DFT results

Ag2SnCl6 [P-31m, #162] was studied in r2SCAN+rVV10, where its E_f equals -0.96 eV per atom.
Within r²SCAN, CaNiOs3Sb12 [R-3, #148] is found to have an E_f of -0.23 eV per atom.
Within r²SCAN, Sr10(AsO4)6(O2) [P-3, #147] is found to have an E_f of -2.50 eV per atom.
monoclinic WO3 [P21/c] was studied in r2SCAN+U, where its E_f equals -2.20 eV per atom. Measurements on WO3 (P21/c) find a formation enthalpy of -194 kcal/mol (298 K).
Cu3AgP8 [P1, #1] was studied in r²SCAN, where its E_f equals -0.12 eV per atom.
Within r²SCAN, Ir2Ga3 [P-3m1, #164] is found to have an E_f of -0.42 eV per atom.
Within r²SCAN, ZrNH [P2_1/m, #11] is found to have an E_f of -1.22 eV per atom.
In4Ta4O3(CN2)F16 [P4mm] (no spin) was studied in HSE06, where its E_f equals -2.57 eV per atom.
Within r2SCAN+rVV10, TlCuHfTe3 [Cmcm, #63] is found to have an E_f of -0.63 eV per atom.
Ba2GeSb4S10 [P42/mbc] was studied in r2SCAN+rVV10, where its E_f equals -0.92 eV per atom.
Sc9W11Ge4Si12 [Pm] was studied in r²SCAN, where its E_f equals -0.54 eV per atom.
hexagonal V2N was studied in r²SCAN, where its E_f equals -1.09 eV per atom. Measurements on it find a formation enthalpy of -264.5 kJ/mol (298 K).
Sc6Zr2N7 [Fm-3m, #225] was studied in r²SCAN, where its E_f equals -2.01 eV per atom.
Within r2SCAN+rVV10, Ba4PtTe [R-3m] is found to have an E_f of -0.97 eV per atom.
LiSc4B4O2N [P-3m1, #164] was studied in GGA-PBEsol, where its E_f equals -1.78 eV per atom.
Within HSE06+D3, zinc-blende BP is found to have an E_f of -0.54 eV per atom. As measured, it has a formation enthalpy of -115 kJ/mol (give or take 0.024, from β-rhombohedral boron and white phosphorus, at 298 K, by fluorine combustion calorimetry).
Zr3AlC2 MAX phase was studied in r²SCAN, where its E_f equals -0.85 eV per atom.
Within r2SCAN+rVV10, TlDySe2 [R-3m, #166] is found to have an E_f of -1.60 eV per atom.
Within r²SCAN, HfTa4MoAs6 [P3m1] is found to have an E_f of -0.64 eV per atom.
Within r²SCAN, Pb4Cu2Se3S2 [P-3m1, #164] is found to have an E_f of -0.49 eV per atom.
Ti2O3 [C2/c, #15] was studied in r2SCAN+U, where its E_f equals -3.13 eV per atom. In experiments on Ti2O3 (Al2O3 type, R-3c), the formation enthalpy is -1536 kJ/mol.
Within r²SCAN, Al4GeAs3 [P-43m, #215] is found to have an E_f of -0.36 eV per atom.
Within r²SCAN, Ca3PtP2 [Pnma] is found to have an E_f of -1.23 eV per atom.
NaScTi15O32 [Pmm2] was studied in B3LYP, where its E_f equals -3.30 eV per atom.